Calculated properties

crystal & space group & system & theory & remark & result & experiment \\
\hline
wurtzite gallium monoarsenide & P6$_3$mc & (11$\bar{2}$0) slab, slab thickness = 6.1 Å & HSE06@PBE & - & electron affinity χ 4.2 eV & GaAs (F-43m): electron affinity 4.05 eV (revised for more recent band gap values) \\
MgSb2O6 & P42/mnm & (100) surface, 4.7 Å film & DFT (PBE) & - & calculated lowest direct bandgap 1.704 eV & bulk MgSb2O6 (P42/mnm): optical gap 4.05 eV (the middle of three measurements from 3.86 to 4.3 eV, at an unstated temperature) \\
Pb$_4$Hf$_2$TiSnO$_{12}$ & I4mm & - & LAK & - & ΔE$_f$ -2.6 eV per atom & - \\
ordered In$_{0.2}$Ga$_{0.4}$Al$_{0.4}$As & R3m & (11$\bar{2}$0) slab, slab thickness = 4.1 Å & DFT (PBE) & - & calculated energy gap 1.7 eV & - \\
ordered HfGe$_{0.5}$Si$_{0.5}$O$_4$ & I$\bar{4}$ & neutral oxygen vacancy (next to 1 Ge), 24 atoms per supercell & DFT (PBEsol) & - & max. displacement of host atoms 0.345 Å & - \\
GeSi$_2$ & C2/m & -3% biaxial epitaxial strain on (001), i.e. {311} referred to the cubic parent cell & HSE06@PBE & - & calculated widest DOS gap near the Fermi level E$_F$ 0.709 eV; calculated ε(lowest unoccupied) − ε(highest occupied) 0.709 eV & - \\
WSSe & R3m & - & hybrid DFT (HSE06) & - & calculated energy gap 1.4 eV & WSSe (R3m): optical gap 1.77 eV (film, 1 layer, 295 K, micro-photoluminescence peak) \\
orthorhombic platinum monosilicide & - & (0 0 1) slab, slab thickness = 9.0 Å & DFT (PBE) & - & work function Φ 4.8 eV & PtSi (Pnma): work function 5.4 eV (300 K) \\
GeSi5 & Imm2 & (100) surface, 7.8 Å film, hydrogen-capped & HSEsol & - & electron affinity χ 3.3 eV & - \\
WGe2 & I4/mmm & (001) surface, 12.3 Å film & DFT (PBE) & doubtful: it includes the strain energy of another functional's geometry & surface energy per unit area 1.4 J/m² & - \\
CdNiO2 & P3m1 & (11-20) surface, 4.9 Å film & DFT-LDA & - & net spin moment 0.5 μB/atom & - \\
CoPt & C2/m & - & MEAM (force field) & - & K$_0$ 229 GPa & - \\
WO3 & Cmcm & Mo substituting for W, 1 in 8 & DFT (PBE) & - & calculated widest DOS gap near the Fermi level E$_F$ 1.342 eV; calculated ε(lowest unoccupied) − ε(highest occupied) 1.342 eV & undoped WO3 (phase not stated): band gap 2.7 eV (indirect, approximate) \\
MnPtSb & F$\bar{4}$3m & arsenic atom occupying an antimony lattice site, substituted fraction x = 1/8 & DFT (r2SCAN) & doubtful: the average over energy may be far from the value at the Fermi level itself, and can even change the other way & spin polarization near E$_F$ 45.76 % & - \\
Cr$_2$F$_3$Cl$_3$ & - & 2D form & hybrid DFT (HSE06) & - & calculated widest DOS gap near the Fermi level E$_F$ 4.042 eV; calculated ε(lowest unoccupied) − ε(highest occupied) 4.042 eV; largest local magnetic moment (spin contribution) 2.940 μ_B & - \\
KCuO & I4/mmm & neutral copper self-interstitial, 36 atoms per supercell & PBE+rVV10L & - & cell spin magnetic moment 1 μ_B; largest local magnetic moment (spin contribution) 0.162 μ_B & - \\
SnSSe & P3m1 & - & PBE+D3(BJ) & - & unit-cell parameter a 3.748 Å; cell length c 11.85 Å & - \\
Ni$_3$Si (trinickel silicide) & P4/mmm & antimony atom occupying a silicon lattice site, 25% Sb-doped, under +2% (001) epitaxial strain & DFT (PBEsol) & - & unit-cell parameter a 3.530 Å; cell length c 3.507 Å; average distance from the impurity site to the 12 nearest atoms 2.549 Å; atomic volume change ΔΩ/Ω$_0$ 3.505 % & - \\
CaC2-type LuC2 & I4/mmm & (100) surface, 5.3 Å film & DFT (r2SCAN) & - & surface energy per unit area 1.4 J/m² & - \\
TaWGe$_2$Si$_2$ & Amm2 & (0 1 0) slab, slab thickness = 4.6 Å & DFT (PBE) & - & density of states within about 0.2 eV of the Fermi energy 0.773 states/eV per atom & - \\
Li2O & Fm-3m & (111) surface, 15.9 Å film & DFT (PBEsol) & - & surface energy per unit area 0.6 J/m² & - \\
CuAu-ordered Ga$_{0.5}$Al$_{0.5}$As & P$\bar{4}$m2 & - & PET-MAD-S 1.6 (machine-learned potential) & - & V/N 23 Å³ per atom & - \\
CaCN2 & R-3m & neutral N-on-C antisite, 32-atom cell, from the pure elements & SevenNet-l3i5 (machine-learned potential) & - & defect formation enthalpy ΔH$_f$ 1.7 eV & - \\
Ga$_2$AlPSb$_2$ & P3m1 & selenium atom occupying an antimony lattice site (next to 1 Al and 3 Ga), substituted fraction x = 1/8 & DFT (PBEsol) & - & density of states within about 0.4 eV of the Fermi energy 0.177 states/eV per atom & - \\
ordered Zn$_{0.25}$Cd$_{0.75}$S$_{0.25}$Se$_{0.25}$Te$_{0.5}$ & Pmm2 & - & Stillinger-Weber (force field) & - & K$_0$ 53 GPa & - \\
SnSe$_2$ (stannic selenide) & - & 2D form & DFT (PBEsol) & - & ionisation energy 6.0 eV & - \\
hcp titanium & - & (0001) slab, slab thickness = 20.4 Å & DFT-LDA & - & surface energy per unit area 2.2 J/m² & Ti (P63/mmc): mean surface energy 1.7 J/m² \\
PbSn$_3$O$_4$ & - & copper atom occupying a lead lattice site in a sheet, substituted fraction x = 1/4 & revPBE+D3 & doubtful: it includes the strain energy of another functional's geometry & substitution energy 1.6 eV & - \\
PtInGa & F$\bar{4}$3m & (1 1 0) slab, slab thickness = 4.4 Å & DFT (PBEsol) & - & nearest-neighbor distance averaged over all atoms 2.545 Å; film thickness (nucleus to nucleus) 2.865 Å; minimum distance between any two atoms 2.456 Å & - \\
TiTaNbC$_3$ & P3m1 & - & DFT (PBEsol) & - & unit-cell parameter a 3.115 Å; cell length c 7.601 Å & - \\
Al$_3$B$_5$As$_8$ & Cm & silicon atom occupying a boron lattice site (site 1 of 5), 20% Si-doped & r2SCAN+rVV10 & - & density of states within about 0.4 eV of the Fermi energy 0.142 states/eV per atom & - \\
AuCuSn$_8$ & C222 & - & PW91 & doubtful: it includes the strain energy of another functional's geometry & ΔE$_f$ 0.1 eV per atom & - \\